Task: estimate the PBE+D3(BJ) result for an isolated sheet of vulcanite (CuTe) (space group Pmmn) (2-layer-thick film).
Answer: average nearest-neighbour interatomic distance 2.588 angstrom, thickness d from the bottommost to the topmost atom 10.68 angstrom and mean interlayer distance 6.777 angstrom

When TaSi2 (P6222) is measured, the volume is 14.47 Å³/atom (diffraction).
Q: What does SevenNet-l3i5 (machine-learned potential) give for C40 TaSi2?
A: The average volume per atom is 15 A^3/atom.

Task: estimate the DFT (PBEsol) result for a PdNiGaAs(100) slab (space group Pmn2_1) (7.0-Å-thick slab).
Answer: average DOS within approximately ±0.2 eV of the Fermi level 0.504 states/eV per atom

Q: What does SevenNet-l3i5 (machine-learned potential) give for ordered Si0.25Ge0.75 (space group P-4m2)?
A: The elastic Debye temperature θD is 320.1 K.

Q: What does r2SCAN meta-GGA give for a substitutional tellurium impurity at the sulfur site in Tl3SbS3 (space group R3m) (1 of 12 replaced)?
A: The substitutional energy is 0.6 eV.

Q: What does DFT-LDA give for an isolated sheet of PtNiSe2 (space group R3m) (4-layer-thick film) (remark: doubtful)?
A: The work function φ is 5.3 eV.

Q: What does HSE06@PBE give for Ga4Al2P3As3 (space group Cm)?
A: The calculated Eg is 1.7 eV.

Task: estimate the r2SCAN meta-GGA result for a substitutional antimony impurity at the tellurium site (next to 4 Cd) in MgCdZnTe3 (space group P3m1) (1 of 18 replaced).
Answer: lattice parameter a 4.478 angstrom, lattice parameter c 22.41 angstrom, mean dopant–neighbour distance over the 4 closest atoms 2.759 angstrom and relative change in mean atomic volume -0.271 %

Q: What does rev-vdW-DF2 give for the (100) surface of TiGaSb (space group Fdd2) (3.9 Å film)?
A: The average DOS within approximately ±0.2 eV of the Fermi level is 0.645 states/eV per atom.

Q: What does PET-MAD-S 1.6 (machine-learned potential) give for a WC-type NbN(11-20) slab (4.4-Å-thick slab)?
A: The specific surface energy is 3.2 J m⁻².

Task: estimate the DFT (PBE) result for a corundum-type In2S3(0001) slab (11.7-Å-thick slab).
Answer: E_vac − E_VBM 6.7 eV

Q: What does DFT (PBE) give for ordered Nb0.5Ta0.5VO4 (space group Pm)?
A: The mean V–neighbor distance (6 nearest neighbors) is 2.016 angstrom and the mean Ta–neighbor distance (6 nearest neighbors) is 2.011 angstrom.

Q: What does MACE-MPA-0 (machine-learned potential) give for a neutral oxygen vacancy in BiGaO3 (space group R3c) (30 atoms per supercell, pure elements as reference)?
A: The defect formation enthalpy ΔHf is 3.8 eV.

Task: estimate the r2SCAN meta-GGA result for a Lu(0001) slab (space group P6_3/mmc) (10.9-Å-thick slab) (remark: doubtful: it includes the strain energy of another functional's geometry).
Answer: specific surface energy 1.3 J m⁻²

Task: estimate the DFT (PBEsol) result for a wurtzite SnC(10-10) slab (space group P6_3mc) (12.3 Å thick hydrogen-passivated film).
Answer: surface energy referenced to the bulk and molecular H2 -0.164 J m⁻²

Q: What does optB86b-vdW give for a LiIn(110) slab (space group Pm-3m) (14.2-Å-thick slab) (remark: doubtful: it includes the strain energy of another functional's geometry)?
A: The specific surface energy is 0.6 J m⁻².

Q: What does SevenNet-l3i5 (machine-learned potential) give for Mg3ZnSe2S2 (space group P4/mmm)?
A: The K0 is 73 GPa.

Q: What does r2SCAN meta-GGA give for a neutral N vacancy (next to 6 W) in VW2N3 (space group Amm2) (30-atom cell, from the pure elements)?
A: The defect formation enthalpy ΔHf is 0.2 eV.

Q: What does rev-vdW-DF2 give for Nb2AsP (space group Imm2)?
A: The average DOS within approximately ±0.2 eV of the Fermi level is 0.185 states/eV per atom.

Q: What does DFT (PBEsol) give for an ordered PbS0.2Se0.8(110) slab (space group I4/mmm) (6.1-Å-thick slab) (remark: doubtful)?
A: The specific surface energy is 0.2 J m⁻².

Measurements on YAlO3 (P63/mmc) find a volume of 12.34 Å³/atom (diffraction).
Q: What does SevenNet-l3i5 (machine-learned potential) give for YAlO3 (space group R32)?
A: The average volume per atom is 12 A^3/atom.

Task: estimate the rev-vdW-DF2 result for a substitutional bismuth impurity at the titanium site in HfZrTiN3 (space group P3m1) (1 of 4 replaced) (remark: doubtful: it includes the strain energy of another functional's geometry).
Answer: substitutional energy 7.9 eV

Q: What does PET-MAD-S 1.6 (machine-learned potential) give for orthorhombic MgSiN2 (space group Pna21)?
A: The average volume per atom is 11 A^3/atom.

Task: estimate the RPBE result for a neutral silicon vacancy in α-cristobalite SiO2 (space group P4_12_12) (supercell size: 24 atoms, chemical potential limit: Si-rich) (remark: doubtful: it includes the strain energy of another functional's geometry).
Answer: defect formation enthalpy ΔHf 15.2 eV